| crystal | space group | system | observed | theory | remark | result |
|---|---|---|---|---|---|---|
| Hf$_{2}$N$_{6}$Ti$_{3}$Zr | C2/m, monoclinic | +1.6% uniaxial deformation along [100] | - | PBEsol | - | lowest zone-centre optic mode frequency (negative when imaginary) 91.70 cm^-1 |
| AsIn$_{3}$S$_{3}$ | Cm, monoclinic | - | - | r2SCAN+D4 | without LO-TO splitting | top zone-centre optical mode 345 cm^-1 |
| CoHf$_{4}$Pt | P4/mmm, tetragonal | - | - | HSE06 | - | elastic stiffness coefficient c$_{13}$ 99.27 GPa; elastic stiffness coefficient c$_{33}$ 192.4 GPa; elastic stiffness coefficient c$_{44}$ 79.69 GPa; highest spin moment of any atom 1.760 μ_B; Poisson's ratio from the Hill-averaged bulk and shear moduli 0.276; polycrystalline longitudinal elastic wave velocity v$_{l}$ 4.047 km s⁻¹ |
| Co2Pt8ZnCd | I4/mmm | at 5 GPa | - | HSE06 | - | average DOS within approximately ±0.4 eV of the Fermi level 0.355 states/eV per atom; degree of spin polarisation around E$_{F}$ -4.29 %; highest spin moment of any atom 2.436 μ_B |
| LaO$_{9}$Sc$_{5}$ | Cm, monoclinic | - | - | HSE06 | - | calculated energy gap 4.77 eV |
| Ge$_{6}$S$_{5}$Se | Cm, monoclinic | - | - | rVV10 | doubtful: it relaxed to a cell whose proportions differ from the given one's by over 8% | electron band mass 0.31 m_e |
| BaIn$_{3}$Pt | I4mm, tetragonal | - | - | HSE06 | - | lowest zone-centre optic mode frequency (negative when imaginary) 50.79 cm^-1 |
| K₄Li₄SSeTe₂ | I4mm | - | - | r2SCAN | doubtful | hole effective mass m$_{h}$* harmonically averaged over directions 0.983 m_e |
| Hf$_{2}$N$_{5}$Nb$_{2}$V | P3m1, trigonal | - | - | PET-OMAD-S (machine-learned potential) | - | G$_{VRH}$ 171.2 GPa; Young's modulus (Voigt–Reuss–Hill average) 426.6 GPa; elastic stiffness coefficient c$_{11}$ 497.1 GPa; elastic stiffness coefficient c$_{12}$ 146.5 GPa; elastic stiffness coefficient c$_{13}$ 147.1 GPa; elastic stiffness coefficient c$_{33}$ 660.2 GPa |
| BeMgTe$_{4}$Zn$_{2}$ | R3m, rhombohedral | -1.6% (10$\bar{1}$0) biaxial strain | - | r2SCAN+D4 | - | calculated energy gap 2.26 eV |
| In3GaSe4 | R3m | -1.5% biaxial strain in the (0001) plane | - | rVV10 | - | strain energy per atom 3.094 meV per atom; average in-plane stress (σ$_{xx}$ + σ$_{yy}$)/2 (tensile > 0) -1.148 GPa |
| 2H-copper(I) aluminate | - | -0.8% (10$\bar{1}$0) biaxial strain | - | rigid-ion Morse (force field) | - | strain energy per atom 2.182 meV per atom; average in-plane stress (σ$_{xx}$ + σ$_{yy}$)/2 (tensile > 0) -4.569 GPa |
| MoNb$_{3}$Ru$_{4}$ | P4/mmm, tetragonal | at the lattice parameters of Nb$_{3}$W$_{4}$Mo | - | r2SCAN | - | average nearest-neighbor distance 2.729 angstrom; mean first-shell distance ⟨R⟩ for the Ru site 2.882 angstrom |
| orthorhombic potassium niobium oxide | - | -0.8% (010) biaxial strain | unstrained KNbO3 (Amm2): electronic permittivity 4.69, refractive index 2.3 | r2SCAN | - | lowest zone-centre optic mode frequency (negative when imaginary) 114.2 cm^-1; relative permittivity ε$_{r}$ (electronic contribution, averaged over directions) 4.903; isotropically averaged refractive index n(λ → ∞) 2.214 |
| MnCo2 | Fd-3m | - | - | PBEsol | - | average DOS within approximately ±0.2 eV of the Fermi level 1.103 states/eV per atom; degree of spin polarisation around E$_{F}$ -55.39 %; G$_{VRH}$ 71.11 GPa; Young's modulus (Voigt–Reuss–Hill average) 189.0 GPa; elastic stiffness coefficient c$_{11}$ 244.7 GPa; elastic stiffness coefficient c$_{12}$ 154.0 GPa |
| BaBr$_{4}$Cs$_{2}$I$_{2}$Mg | I4/mmm, tetragonal | - | - | SG4 | doubtful: it includes the strain energy of another functional's geometry | E$_{form}$ -1.74 eV/atom |
| silver monofluoride | P6$_{3}$/mmc, hexagonal | -1.2% (0001) biaxial strain | unstrained AgF (Fm-3m): volume 14.89 Å³/atom (diffraction) | PBEsol | - | cell volume per atom 13.4 Å^3/atom |
| AgCuFr$_{2}$O$_{4}$ | Amm2, orthorhombic | +3% strain along [100], no Poisson relaxation | - | PBEsol | - | lowest zone-centre optic mode frequency (negative when imaginary) 39.89 cm^-1 |
| CHf$_{2}$N$_{3}$Zr$_{2}$ | P3m1, trigonal | - | - | SG4 | - | E$_{form}$ -1.59 eV/atom |
| Al$_{2}$TiZn | I4/mmm, tetragonal | - | - | PBEsol | - | cell volume per atom 15.5 Å^3/atom |
| Cd$_{2}$MgTe$_{5}$Zn$_{2}$ | Imm2, orthorhombic | - | - | PBEsol | doubtful | total (electronic + ionic) dielectric constant 10.9 |
| ordered InSb$_{0.75}$P$_{0.25}$ | Cm, monoclinic | +2% uniaxial deformation along [001] | - | SevenNet-l3i5 (machine-learned potential) | without LO-TO splitting | top zone-centre optical mode 281 cm^-1 |
| O$_{6}$Pb$_{2}$TaZr | R3m, rhombohedral | - | - | HSE06 | doubtful: a missing or small moment may come from starting with too little spin, or none | calculated energy gap 0.00 eV |
| Cs4Rb2OTe2 | C2/m | - | - | r2SCAN | - | maximum zone-centre vibrational frequency of the computational cell 236.5 cm^-1; mixing enthalpy with respect to P$\bar{3}$m1 Cs$_{6}$OTe$_{2}$ and P$\bar{3}$m1 Rb$_{6}$OTe$_{2}$ 5.561 meV per atom |